| Crystal | Space group | Case | Functional | Remark | Result | experiment |
|---|---|---|---|---|---|---|
| Nb2Cr3Mo | R-3m | +1% biaxial strain in the (0001) plane | AM05 | - | electronic density of states near the Fermi level (within about 0.2 eV) 1.240 states/eV per atom | - |
| Fe9Ge | C2/m | at 5 GPa | HSE06 | - | magnetization M 2.52 μB per atom | - |
| Tl3Ga3S3Te2Se | P31m | - | LDA | - | mean atomic volume 26.5 Å3/atom | - |
| BaTiS3 | P4mm | - | AM05 | - | mean atomic volume 21.8 Å3/atom | BaTiS3 (P63/mmc): volume = 22.92 Å³/atom (diffraction) |
| Zr3CuAu2Ga3Sn3 | P-1 | - | r²SCAN | - | mean atomic volume 18.8 Å3/atom | - |
| YNiGa2Al4 | P4/mmm | - | MACE-MPA-0 (machine-learned potential) | - | C44 48.73 GPa; νH 0.267; longitudinal acoustic velocity (polycrystalline average) 5.621 km/s; isotropic aggregate VS 3.167 km/s; Debye temperature from elastic constants 404.0 K | - |
| Ba3LaO4 | C2/m | biaxial ε∥ = -1.5%, (001) plane | PBEsol | - | softest optical mode frequency at q = 0 (negative if unstable) 78.50 1/cm | - |
| In5As3SO2 | Pmm2 | - | r²SCAN | - | mean atomic volume 26.3 Å3/atom | - |
| AgInTe2 | I-42d | - | PBEsol | - | mean atomic volume 33.0 Å3/atom | volume = 33.02 Å³/atom (diffraction) |
| Zr3Ag2PdAl3 | P-62m | - | PBEsol | - | K0 132 GPa | - |
| Ni3Ge | P63/mmc | ε_[1-100] = +2.4%, uniaxial | LDA | without LO-TO splitting | highest phonon wavenumber at q = 0 (without LO–TO splitting) 318 1/cm | - |
| PbRuTeO6 | P312 | at 2.5 GPa | HSE06 | - | mean atomic volume 13.9 Å3/atom | - |